Formula & Symmetry & System & Functional & Remark & Formation energy [eV per atom] & experiment \\
\hline
CuCs3S & P63/mmc & - & SevenNet-l3i5 (machine-learned potential) & - & -0.23 & - \\
zircon-type ThSiO4 & - & - & revTPSS & - & -3.39 & formation enthalpy = -2118 kJ/mol (by oxide melt solution calorimetry) \\
Ga6Se3Te2S & - & sheet & MACE-MPA-0+D3(BJ) (machine-learned potential) & - & -0.45 & - \\
MoSn2VO8 & Imm2 & - & LDA & - & -2.15 & - \\
Ag2Li3F5 & Immm & - & PET-MAD-S 1.6 (machine-learned potential) & - & -2.34 & - \\
MoGeSi & I4mm & - & SevenNet-0 (machine-learned potential) & - & -0.38 & - \\
Zn2MgCdSe4 & P-42m & - & PET-OMat-S (machine-learned potential) & - & -0.81 & - \\
PaSb2 & P4/nmm & - & r²SCAN & - & -0.63 & - \\
Al2CuNi & P4/mmm & - & LDA & - & -0.48 & - \\
SnPbZrTiO6 & R3m & - & r2SCAN+rVV10 & - & -2.64 & - \\
SnMg2S3 & Immm & - & PBEsol & - & -1.08 & - \\
ordered InP0.5Sb0.5 & R3m & - & MACE-MPA-0 (machine-learned potential) & - & -0.12 & - \\
NiNb2S5 & Cmcm & - & SevenNet-0 (machine-learned potential) & doubtful: it includes the strain energy of another functional's geometry & -0.85 & - \\
W3MoS2O6 & Cm & - & LDA & doubtful: it includes the strain energy of another functional's geometry & -2.00 & - \\
WMoSe4 & Pmma & - & MACE-MPA-0+D3(BJ) (machine-learned potential) & - & -0.65 & - \\
W7Na & P-4m2 & - & PBE+rVV10L & doubtful: it includes the strain energy of another functional's geometry & 0.65 & - \\
GeTiO3 & R-3 & sheet, 1 ML & MACE-MPA-0 (machine-learned potential) & doubtful: it includes the strain energy of another functional's geometry & -2.41 & - \\
Ga3ScAl2N6 & P31m & - & MACE-MPA-0+D3(BJ) (machine-learned potential) & - & -1.11 & - \\
Heusler Ru2AlTi & Fm-3m & - & PBE & doubtful: it includes the strain energy of another functional's geometry & -0.73 & - \\
ZrHfSi2O8 & I-4m2 & - & SCAN & - & -3.53 & - \\
ordered In0.6Ga0.4P & I-4m2 & - & PET-OMAD-S (machine-learned potential) & - & -0.26 & - \\
TaHf2Ge4Si2 & C222 & - & PBE & doubtful: it includes the strain energy of another functional's geometry & -0.39 & - \\
monoclinic InSe & - & sheet, 1 ML & PBE+D3 & doubtful: it includes the strain energy of another functional's geometry & -0.39 & - \\
RbO3Br & R3m & - & MACE-MPA-0 (machine-learned potential) & doubtful: it relaxed to a cell whose proportions differ from the given one's by over 8% & -0.85 & formation enthalpy = -367.27 kJ/mol, or -0.7613 eV/atom (298 K) \\
wittichenite BiCu3S3 & - & - & PBE & - & -0.21 & formation enthalpy = -209.9 kJ/mol (298 K, EMF) \\
Lu2AlGaO6 & R3 & - & r²SCAN & - & -3.23 & - \\
In3Al2GaP2As4 & C2 & - & MACE-MPA-0 (machine-learned potential) & - & -0.34 & - \\
cubic antiperovskite Ba3NBi & - & - & PET-OMAD-S (machine-learned potential) & - & -0.80 & - \\
MoWSeTe3 & P21/m & - & r2SCAN+rVV10 & - & -0.30 & - \\
Ga2NP & Pmn21 & - & LDA & - & -0.39 & - \\
ZnMg2 & C2/m & - & PBEsol & - & -0.02 & - \\
AlN & - & - & RPBE & doubtful: it includes the strain energy of another functional's geometry & -1.26 & formation enthalpy = -76.5 kcal/mol (298 K) \\